Crystal & Space group & System & Functional & Volume [Å³/atom] & observed \\
\hline
antifluorite K$_{2}$O & Fm$\bar{3}$m, #225 & - & rMS-RPBEl & 24.0 & volume = 22.22 Å³/atom (diffraction) \\
TaCo & Pmma & - & SevenNet-l3i5 (machine-learned potential) & 14.4 & - \\
Bi$_{4}$Se$_{3}$ & R$\bar{3}$m, #166 & - & LAK & 34.4 & volume = 30.08 Å³/atom (diffraction) \\
AgInSn & C2/m, #12 & -2% strain applied along the [001] axis & r2SCAN & 24.7 & - \\
Gd$_{4}$BiSbN$_{4}$ & P4/mmm, #123 & - & HISS & 22.0 & - \\
CaCu & P6$_{3}$/mmc, #194 & - & PBEsol & 25.7 & - \\
CsVCl$_{6}$ & F$\bar{4}$3m, #216 & - & r2SCAN & 33.0 & - \\
Ca$_{6}$Mg$_{2}$N & Fm$\bar{3}$m, #225 & - & PBEsol & 29.5 & - \\
Pb$_{3}$CdSe$_{4}$ & P4/mmm, #123 & +2% biaxial strain parallel to (100) & GFN1-xTB (tight binding) & 26.4 & - \\
C10H12N2O4 & P-1 & - & r2SCAN+D3(BJ) & 8.6 & volume = 9.23 Å³/atom (294 K, diffraction) \\
Mn$_{5}$Co$_{6}$Ge & Immm, #71 & - & PBEsol & 11.2 & - \\
K$_{2}$TlPO$_{4}$ & Imm2, #44 & +1.5% biaxial strain parallel to (001) & HSE06 & 18.1 & - \\